## CoCdLiF6 (P-31c), magnetic ordering: ferromagnetic
PBE results
cell volume per atom: 12.5 A^3/atom

## AlB7N6P2 (Cm), at 1.5 GPa
PBE+D3(BJ) results
cell volume per atom: 10.4 A^3/atom

## TaSbO5 (Pm)
PBEsol results
cell volume per atom: 13.7 A^3/atom

## RbBSe3 (P21/c), +0.8% isotropic strain within the (100) plane
r2SCAN results
cell volume per atom: 28.0 A^3/atom
experiment: unstrained RbBSe3 (P21/c): volume = 26.77 Å³/atom (diffraction)

## ZrSnO4 (C2)
PBE results
cell volume per atom: 26.5 A^3/atom

## Ni4MgGa (P-6m2), at 10 GPa
PET-MAD-S 1.6 (machine-learned potential) results
cell volume per atom: 11.1 A^3/atom

## GeSb2Se2Te2 (R3m)
LDA results
cell volume per atom: 27.0 A^3/atom

## KLaTiO4 (P4/nmm), -1.6% biaxial strain in the (001) plane
SevenNet-0 (machine-learned potential) results
cell volume per atom: 14.4 A^3/atom
experiment: unstrained KLaTiO4 (P4/nmm): volume = 14.20 Å³/atom (298 K, diffraction)

## L10 PdFe, magnetic ordering: ferromagnetic
PBEsol results
cell volume per atom: 13.2 A^3/atom

## CdZnMg4O6 (Pm), +0.5% isotropic strain within the (001) plane
PBEsol results
cell volume per atom: 10.1 A^3/atom

## NiFeO2 (P3m1), -3.6% isotropic strain within the (0001) plane
SevenNet-0 (machine-learned potential) results
cell volume per atom: 9.6 A^3/atom

## KBiTi2O6 (Amm2)
SevenNet-l3i5 (machine-learned potential) results
cell volume per atom: 12.7 A^3/atom

## Al2BiLaO6 (P4/nbm)
LDA results
cell volume per atom: 10.5 A^3/atom

## SnTlRbF6 (P3m1)
SevenNet-0 (machine-learned potential) results
cell volume per atom: 18.3 A^3/atom

## ordered Sn0.5Ge0.5C7 (P-4m2), at 8 GPa
PET-OMAD-S (machine-learned potential) results
cell volume per atom: 7.3 A^3/atom

## WZrN (Cm)
vdW-DF-C09 results
cell volume per atom: 13.6 A^3/atom